With r2SCAN, we obtain for Al1 Ga1 S3 in R32, No. 155 a calculated E_g^dir of 1.979 eV.

Calculations on CaTiO3 (calcium titanium oxide) in P4mm, No. 99 with GW (G0W0 from PBE) yield a calculated E_g^dir of 4.883 eV. Experimentally, CaTiO3 (orthorhombic perovskite, Pnma) has a smallest direct gap of 3.5 eV (Gamma-Gamma, approximate).

With HSE06, we obtain for CaPbHfTiO6 in Pm (remark: doubtful: the cell's symmetry or starting geometry may have kept it from a lower structure) a calculated E_g^dir of 4.361 eV.

Calculations on Ge1 O8 Si1 Zr2 in I-4, No. 82 with HSEsol yield a calculated E_g^dir of 6.175 eV.

With GW (G0W0 from PBEsol), we obtain for S1 Se1 Sn1 in C2/m, No. 12 (+1% uniaxial strain along [010]) a calculated E_g^dir of 1.448 eV.

With HSE06@PBE, we obtain for SiSe2 (silicon(IV) selenide) in Ibam, No. 72 a calculated E_g^dir of 2.705 eV.

Calculations on Al3 As1 P1 Sb1 in P3m1, No. 156 with B3PW91 yield a calculated E_g^dir of 1.691 eV.

Calculations on wurtzite ZnTe in P63mc with PBE0@PBE yield a calculated E_g^dir of 3.151 eV. Measurements on ZnTe (P63mc) find a band gap of 2.3 eV (nanostructure, micro-photoluminescence of single nanowires at room temperature).

With PBE0@PBE, we obtain for Al2 Ga1 P3 in I-4m2, No. 119 (+1% biaxial strain in the (100) plane) a calculated E_g^dir of 3.212 eV.

With LDA, we obtain for Al1 Ga3 N4 in Cm, No. 8 (+3% biaxial strain in the (100) plane, other dimensions held) a calculated E_g^dir of 2.063 eV. When Al1 Ga3 N4 (alloy, P63mc) is measured, the band gap is 3.95 eV (film, 106 nm, 300 K, spectroscopic ellipsometry).

With HSE06@PBE, we obtain for Al2 As1 P1 in P3m1, No. 156 (+3% uniaxial strain along [0001], other dimensions held) a calculated E_g^dir of 2.909 eV.

Calculations on Pb4 Se5 Sn1 in I4/mmm, No. 139 (+2.4% biaxial strain in the (001) plane, other dimensions held) with PBEsol (remark: doubtful: the gap is so narrow that the bands may be crossed or inverted) yield a calculated E_g^dir of 0.034 eV.

Calculations on chalcopyrite-type ZGP with LDA yield a calculated E_g^dir of 1.226 eV. Experiment gives it a smallest direct gap of 2.39 eV (300 K, reflectance spectra).

Calculations on O2 Sn1 Zn1 in P4mm, No. 99 with PBE yield a calculated E_g^dir of 1.836 eV.

Calculations on CsRb3Se6 in Cm (-3% biaxial strain in the (001) plane) with HSE06@PBE yield a calculated E_g^dir of 1.422 eV.

With LAK, we obtain for Ga5 In1 N6 in P3m1, No. 156 (-1.5% biaxial strain in the (0001) plane) a calculated E_g^dir of 1.442 eV.